Calculated properties

Re2WNi12 intermetallic (I4/m)
functional: MACE-MPA-0 (machine-learned potential)
elastic stiffness coefficient c44: 149.4 GPa
largest normal-mode wavenumber at the simulation cell's Brillouin-zone center: 261.7 cm^-1
mixing enthalpy with respect to I4/m ReNi4 and I4/m WNi4: -8.741 meV/atom
polycrystalline Poisson's ratio ν (Hill average): 0.298
polycrystalline longitudinal sound velocity: 5.792 km s⁻¹
polycrystalline shear wave velocity: 3.105 km s⁻¹

PtPd2Au intermetallic (C2/m)
functional: EAM (force field)
elastic stiffness coefficient c44: 37.70 GPa
polycrystalline Poisson's ratio ν (Hill average): 0.390
polycrystalline longitudinal sound velocity: 4.025 km s⁻¹
polycrystalline shear wave velocity: 1.709 km s⁻¹
elastic Debye temperature θ_D: 231.9 K

Al4P3As (P3m1)
functional: PET-OMat-S+D3(BJ) (machine-learned potential)
elastic stiffness coefficient c44: 36.12 GPa
polycrystalline Poisson's ratio ν (Hill average): 0.282
empirical Vickers hardness estimate: 6.564 GPa
polycrystalline longitudinal sound velocity: 7.219 km s⁻¹
polycrystalline shear wave velocity: 3.980 km s⁻¹
elastic Debye temperature θ_D: 479.7 K

FrKI2 (R-3m)
functional: PET-MAD-S 1.6 (machine-learned potential)
elastic stiffness coefficient c44: 8.33 GPa
polycrystalline Poisson's ratio ν (Hill average): 0.291
polycrystalline longitudinal sound velocity: 1.972 km s⁻¹
polycrystalline shear wave velocity: 1.071 km s⁻¹
elastic Debye temperature θ_D: 94.40 K

rutile hafnium dioxide
functional: PBE0
elastic stiffness coefficient c44: 110.5 GPa
polycrystalline Poisson's ratio ν (Hill average): 0.291
measured: HfO2 (phase not stated): Poisson's ratio = 0.2

MgSc4Ag (P4/mmm)
functional: PET-OMat-S (machine-learned potential)
elastic stiffness coefficient c44: 41.93 GPa
polycrystalline Poisson's ratio ν (Hill average): 0.305
polycrystalline longitudinal sound velocity: 4.786 km s⁻¹
polycrystalline shear wave velocity: 2.535 km s⁻¹
elastic Debye temperature θ_D: 296.3 K

scandium hafnium phosphide (Sc3Hf5P8) (R-3m)
functional: PET-OMat-S (machine-learned potential)
elastic stiffness coefficient c44: 102.7 GPa
polycrystalline Poisson's ratio ν (Hill average): 0.250

wurtzite GaAs (P63mc)
functional: DFT (r2SCAN)
elastic stiffness coefficient c44: 38.72 GPa
polycrystalline Poisson's ratio ν (Hill average): 0.232
polycrystalline longitudinal sound velocity: 5.046 km s⁻¹
polycrystalline shear wave velocity: 2.982 km s⁻¹
elastic Debye temperature θ_D: 347.0 K
measured: GaAs (F-43m): Poisson's ratio = 0.244 (isotropic average of measured elastic constants), transverse speed of sound = 3.35 km/s (single crystal, 300 K, piezoelectrically active shear mode); GaAs (cubic, F-43m): longitudinal speed of sound = 5.2 km/s; GaAs (zincblende, F-43m): Debye temperature = 344 K (300 K)

Ag2TeI6 (R-3)
functional: HSE06+D3
elastic stiffness coefficient c44: 3.19 GPa
polycrystalline Poisson's ratio ν (Hill average): 0.292

Sc5PtIn4 intermetallic (P4/mmm)
functional: PET-OMat-S (machine-learned potential)
elastic stiffness coefficient c44: 53.47 GPa
polycrystalline Poisson's ratio ν (Hill average): 0.274
polycrystalline longitudinal sound velocity: 4.317 km s⁻¹
polycrystalline shear wave velocity: 2.409 km s⁻¹
elastic Debye temperature θ_D: 285.9 K

IrRhCoCu intermetallic (P3m1)
functional: PET-OMat-S (machine-learned potential)
elastic stiffness coefficient c44: 67.48 GPa
polycrystalline Poisson's ratio ν (Hill average): 0.299
polycrystalline longitudinal sound velocity: 4.977 km s⁻¹
polycrystalline shear wave velocity: 2.664 km s⁻¹
elastic Debye temperature θ_D: 375.4 K

Mn5Ni (P-62m)
functional: MACE-MPA-0 (machine-learned potential)
elastic stiffness coefficient c44: 44.04 GPa
polycrystalline Poisson's ratio ν (Hill average): 0.278
polycrystalline longitudinal sound velocity: 5.095 km s⁻¹
polycrystalline shear wave velocity: 2.825 km s⁻¹
elastic Debye temperature θ_D: 419.8 K